Calculated properties

With DFT (PBE), we obtain for GeC2O6 in C222 an E_f of -0.9 eV per atom.
With DFT (r2SCAN), we obtain for a sheet of Bi2InSbS6 a calculated smallest valence-to-conduction band gap at the same k-point of 1.573 eV.
With LAK, we obtain for SrHfSe3 in Pm-3m a volume per atom of 29 Å³ per atom.
With MACE-MPA-0 (machine-learned potential), we obtain for Al₂GaInSe₆ in R3, #146 an E_f of -0.6 eV per atom.
Calculations on MoRh in R3̄m, #166 with WC yield a calculated bandgap of 0.0 eV. When MoRh (phase not stated) is measured, the band gap is 0 eV (a metal, no gap).
With DFT (PBEsol), we obtain for GaN₂Sc in R3̄m, #166 (uniaxially strained by -1.5% along [112̄0]) (remark: doubtful) an electron band mass of 0.48 mₑ.
Calculations on BiHgPt in P4/nmm, #129 (external pressure of 1.5 GPa) with DFT (r2SCAN) (remark: doubtful) yield an electronic density of states near the Fermi level (within about 0.2 eV) of 0.455 states/eV per atom.
With DFT (PBEsol), we obtain for Ge₂Si₆VW₃ in Cm, #8 a volume per atom of 14 Å³ per atom.
Calculations on Al₂In in I4/mmm, #139 (external pressure of 8 GPa) with DFT (PBE) yield a calculated bandgap of 0.0 eV.
With DFT (PBE), we obtain for Y2PbSnO6 in R32 (remark: doubtful: it includes the strain energy of another functional's geometry) an E_f of -2.2 eV per atom.
Calculations on a two-dimensional crystal of HfS₂TaTe₂ (ε_biax = +1% in plane) with DFT (PBEsol) yield a calculated bandgap of 0.0 eV.
Calculations on wurtzite GaP in P63mc (+2% biaxial strain in the (10-10) plane) with CHGNet 0.3.0 (machine-learned potential) yield an elastic strain energy of 4.652 meV per atom and an average in-plane stress (σ_xx + σ_yy)/2 (tensile > 0) of 1.610 GPa.
With DFT (PBE), we obtain for bcc lead an electronic density of states near the Fermi level (within about 0.2 eV) of 0.602 states/eV per atom and an average Fermi velocity of 13.11 10⁵ m/s.
Calculations on a two-dimensional crystal of SeTeW (ε_biax = +4.5% in plane) with hybrid DFT (HSE06) yield a calculated smallest valence-to-conduction band gap at the same k-point of 1.288 eV.
Calculations on anatase HfO2 in I41/amd with DFT (PBE) (remark: without LO-TO splitting) yield a maximum zone-center phonon frequency (no LO-TO splitting) of 639 cm-1. As measured, HfO2 (P21/c) has a highest zone-centre phonon of 773 cm⁻¹ (Raman scattering).
With PBE+D3(BJ), we obtain for Ge₃N₈Si₃ in Pm, #6 a calculated smallest valence-to-conduction band gap at the same k-point of 3.367 eV.
With DFT-LDA, we obtain for rock-salt vanadium monoxide in Fm3̄m, #225 (remark: without LO-TO splitting) a maximum zone-center phonon frequency (no LO-TO splitting) of 271 cm-1.
With PBE+D3(BJ), we obtain for SnSSe in R3m an electronic density of states near the Fermi level (within about 0.2 eV) of 0.264 states/eV per atom and an average Fermi velocity of 4.429 10⁵ m/s.
Calculations on Pb2HfSnO6 in P4/mmm with DFT-LDA (remark: doubtful) yield a hole effective mass (harmonic mean over directions) of 1.633 mₑ.
Calculations on Fe₂O₆SrZr in P4/mmm, #123 with DFT (PBEsol) yield a unit cell dimension a of 3.703 Å, a cell parameter along the c axis of 7.471 Å, a density of 6.266 g/cm^3, an average nearest-neighbour interatomic distance of 2.002 Å, a minimum first-shell distance around Zr of 2.427 Å and a longest center-to-vertex distance in the Zr coordination polyhedron of 2.618 Å.
With DFT (r2SCAN), we obtain for Al₂PSb in P3m1, #156 (cell parameters taken from Ga₂PSb) an average nearest-neighbour interatomic distance of 2.444 Å and an average of the 4 shortest interatomic distances from the Al site of 2.516 Å.
Calculations on BiGaIn₃P₃ in Pmm2, #25 with DFT (PBE) (remark: doubtful: it includes the strain energy of another functional's geometry) yield an E_f of -0.1 eV per atom.
Calculations on HfZrO₄ (HZO) in P4̄m2, #115 (uniaxially strained by +2.4% along [001]) with DFT (PBEsol) yield a unit cell dimension a of 3.560 Å, a cell parameter along the c axis of 5.278 Å, a density of 8.283 g/cm^3, an average nearest-neighbour interatomic distance of 2.057 Å, a minimum first-shell distance around O of 2.052 Å and a longest center-to-vertex distance in the O coordination polyhedron of 2.063 Å.
With DFT (PBEsol), we obtain for stannite copper cobalt tin selenide (+2.4% (110) biaxial strain) (remark: doubtful: the k-mesh, or the interpolation on it, may be too coarse) an electronic density of states near the Fermi level (within about 0.2 eV) of 0.505 states/eV per atom.
Calculations on TaNb5Bi6 in Cm with DFT (r2SCAN) yield a density of 11.43 g/cm^3, an average nearest-neighbour interatomic distance of 2.873 Å, a unit cell dimension a of 13.11 Å, a lattice parameter b of 3.828 Å, a cell parameter along the c axis of 11.50 Å and an angle β between the conventional lattice vectors a and c of 107.0 °.
Calculations on B2O3 in R-3c with rev-vdW-DF2 yield a calculated smallest valence-to-conduction band gap at the same k-point of 5.002 eV.
With GLLB-SC, we obtain for HfK₂MgO₄ in C2/m, #12 (uniaxially strained by +2% along [001]) an electron band mass of 1.01 mₑ.
Calculations on O₆PbSr₂Ti in Fm3̄m, #225 with DFT (r2SCAN) yield a unit cell dimension a of 8.140 Å, a density of 6.482 g/cm^3 and an average nearest-neighbour interatomic distance of 2.150 Å.
Calculations on GeMg₂O₆Sn in R3, #146 with DFT (PBE) yield a bulk elastic modulus of 167 GPa.
Calculations on a two-dimensional crystal of MoSe₄Ta (uniaxial ΔL/L_0 = -1.5% along the in-plane direction orthogonal to a shortest lattice vector) with DFT (PBE) yield a unit cell dimension a of 3.417 Å, a lattice parameter b of 5.819 Å, an average nearest-neighbour interatomic distance of 2.564 Å, an out-of-plane distance between the outermost atoms of 3.359 Å, a minimum first-shell distance around Se of 2.556 Å and a longest center-to-vertex distance in the Se coordination polyhedron of 2.587 Å.
With DFT (r2SCAN), we obtain for SrCaH4 in Pmn21 an E_f of -0.7 eV per atom.
With SevenNet-l3i5 (machine-learned potential), we obtain for HCrO2 in Pm (+1.2% uniaxial strain along [001]) (remark: doubtful) an elastic strain energy of 0.503 meV per atom and a uniaxial stress (+ tensile, − compressive) of 1.521 GPa.